Calculated properties

When lakargiite (calcium zirconate) is calculated with r2SCAN, the formation energy is -3.60 eV/atom. As measured, it has a formation enthalpy of -1766.9 kJ/mol, or -3.6625 eV/atom (perovskite, 298.15 K).
When SrPtP (P-6m2) is calculated with r2SCAN, the formation energy is -1.25 eV/atom.
When Hf5Sn2N4 (P-3m1) is calculated with r2SCAN, the formation energy is -1.36 eV/atom.
We ran r²SCAN+rVV10 on Na4MgHgF8 (P2/m) and found that its formation energy is -2.87 eV/atom.
We ran r²SCAN+rVV10 on yttrium monochloride (YCl) (R-3m) and found that its formation energy is -1.82 eV/atom.
We ran r2SCAN on Ra3AuH5 (P63/mmc) and found that its formation energy is -0.51 eV/atom.
When BeInGaTe4 (I-4) is calculated with r²SCAN+rVV10, the formation energy is -0.42 eV/atom.
We ran r²SCAN+rVV10 on inverse perovskite Yb3SnO and found that its formation energy is -1.84 eV/atom.
When YOs2 (Fd-3m) is calculated with PBE, the formation energy is -0.26 eV/atom. Experimentally, YOs2 (P63/mmc) has a formation enthalpy of -74.4 kJ/mol, or -0.257 eV/atom (powder, direct synthesis calorimetry at 1473 K).
We ran PBE on BaMo4P4 (Cmmm) and found that its formation energy is -0.49 eV/atom.
When LiBaRh (P63/mmc) is calculated with PBE, the formation energy is -0.06 eV/atom.
When ThOI2 (C2/m) is calculated with r²SCAN+rVV10, the formation energy is -2.46 eV/atom. When ThOI2 (phase not stated) is measured, the formation enthalpy is -996.6 kJ/mol (298 K).